When NbScPb<sub>2</sub>O<sub>6</sub> [P4/mmm, no. 123] is calculated with LDA, the volume is 13.1 Å³/atom.
As measured, Nb (Im-3m) has a bulk modulus of 170 GPa. We ran r²SCAN on Nb [Im-3m] and found that its bulk modulus is 177 GPa.
We ran PBEsol on Cd<sub>3</sub>Ni<sub>3</sub>Te<sub>4</sub> [Pm, no. 6] and found that its formation energy is -0.13 eV/atom.
When beta-NaS (at 6 GPa) is calculated with PBE, the static dielectric constant is 6.7.
We ran GW (G₀W₀@PBE) on Sn<sub>3</sub>BaO<sub>4</sub> [Cm, no. 8] and found that its theoretical band gap is 1.18 eV.
When Al2InGa3N3Sb3 [P31m] is calculated with LDA, the theoretical band gap is 0.00 eV.
We ran PBE on In<sub>2</sub>Sr [P6<sub>3</sub>/mmc, no. 194] (+2% [1-100] uniaxial strain) and found that its lattice constant a is 5.167 Å, its lattice constant c is 8.117 Å, its density is 5.689 g/cm³, its mean distance to the nearest neighbour is 3.156 Å, its shortest distance from In to its first shell of neighbours is 3.039 Å and its longest distance from In to its first shell of neighbours is 3.869 Å.
We ran revPBE on CoNi2Si6 [I4/mmm] and found that its density of states within about 0.2 eV of the Fermi level is 0.168 states/eV per atom.